DFT results

HSE run on ScNiC2 (Amm2) finished: transverse speed of sound in a polycrystal = 4.656 km/s, elastic Debye temperature = 703.2 K
GGA-PBEsol run on Ge7C (Amm2) finished: transverse speed of sound in a polycrystal = 2.944 km/s, elastic Debye temperature = 359.1 K
HSE run on ZnSbO₂I (#11) (remark: doubtful: it relaxed to a cell whose proportions differ from the given one's by over 8%) finished: transverse speed of sound in a polycrystal = 1.506 km/s, elastic Debye temperature = 175.7 K
GGA-PBEsol run on Cd₂Mg₃ZnS₆ (#1) finished: transverse speed of sound in a polycrystal = 2.409 km/s, elastic Debye temperature = 285.3 K
PET-OMat-S (machine-learned potential) run on Li₂YScSe₂S₂ (#10) finished: transverse speed of sound in a polycrystal = 2.751 km/s, elastic Debye temperature = 331.2 K
SOGGA run on ZrRhPdAu (Pmmm) finished: transverse speed of sound in a polycrystal = 2.789 km/s, elastic Debye temperature = 369.6 K
HSE run on LaEuPo₂ (#123) finished: transverse speed of sound in a polycrystal = 1.678 km/s, elastic Debye temperature = 167.0 K
LDA run on CuAgHgGeS4 (I-4) finished: transverse speed of sound in a polycrystal = 2.007 km/s, elastic Debye temperature = 246.8 K
PET-OMAD-S (machine-learned potential) run on CuAgHgGeSe3Te (P1) finished: transverse speed of sound in a polycrystal = 1.524 km/s, elastic Debye temperature = 173.8 K
r²SCAN run on MoP (#62) finished: transverse speed of sound in a polycrystal = 4.070 km/s, elastic Debye temperature = 551.2 K [measured: MoP (hexagonal WC-type, P-6m2): Debye temperature 573 K (single crystal, calorimetric, specific heat)]
GGA-PBEsol run on ordered LiGaSe₁.₅Te₀.₅ (#5) finished: transverse speed of sound in a polycrystal = 1.905 km/s, elastic Debye temperature = 218.4 K
GGA-PBEsol run on Al₃AsSb₂ (#156) finished: transverse speed of sound in a polycrystal = 2.781 km/s, elastic Debye temperature = 307.1 K